Computed values

VRu2Hg [Fm-3m], at 10 GPa by SCAN+rVV10 → volume 14.2 Å³/atom
Al3 Ni5 [Cmmm], +1% biaxial strain in the (010) plane by CHGNet 0.3.0 (machine-learned potential) (remark: doubtful: it relaxed to a cell whose proportions differ from the given one's by over 8%) → volume 11.7 Å³/atom
Al6 Ta1 Ti1 [C2/m] by PET-OMAD-S (machine-learned potential) → bulk modulus 112 GPa
C1 N1 Nb1 Ti1 [P2/m] by HISS → volume 10.1 Å³/atom
Al1 As1 Ga1 Sb1 [Pmm2] by r2SCANh → calculated band gap 0.88 eV
C1 N2 Ta1 Zr2 [Imm2] by HSE06 hybrid DFT → calculated band gap 0.00 eV
Ga3 N1 Sb2 [Cmc2₁] by r2SCAN meta-GGA → mean distance from Sb to its 4 nearest neighbours 2.656 Å
Sc3Pt2Al [Immm] by vdW-DF3-opt1 → volume 18.5 Å³/atom
Bi2 Nb1 Ta1 [Pmm2], +2% biaxial strain in the (010) plane by DFT (PBEsol) (remark: doubtful: it relaxed to a cell whose proportions differ from the given one's by over 8%) → lowest optical phonon at the zone centre (negative if imaginary) 36.92 cm⁻¹
ceria (CeO₂), -0.75% uniaxial strain along [001] by SOGGA → energy relative to the unstrained cell 0.794 meV/atom, uniaxial stress, positive in tension -2.335 GPa
Ga2 Po1 S4 [I4/m], +1.2% biaxial strain in the (001) plane by r2SCAN meta-GGA → strain normal to the (001) plane -0.217 %
Ag2 Al2 S1 Se2 Te1 [C2], +0.5% biaxial strain in the (001) plane by DFT (PBEsol) → lowest optical phonon at the zone centre (negative if imaginary) 27.55 cm⁻¹
Ag1 Au6 Li1 Zn4 [I4/mmm] by HSE06 hybrid DFT → density of states within about 0.4 eV of the Fermi level 0.220 states/eV per atom
S2 Se1 Sr6 Te3 [C2] by HSE06 hybrid DFT → hole mass (harmonic mean over directions) 0.446 m_e, energy of mixing from Sr6S5Se and Sr6Te5Se in the C2/m structure 37.50 meV/atom
Cl6 Pb1 Rb2 [P3̄m1] by HSE06 hybrid DFT → volume 32.2 Å³/atom; vs experiment: Cl6 Pb1 Rb2 (Fm-3m): volume = 29.46 Å³/atom (diffraction)
Al1 In2 Sb3 [Cm] by DFT (PBEsol) → volume 32.7 Å³/atom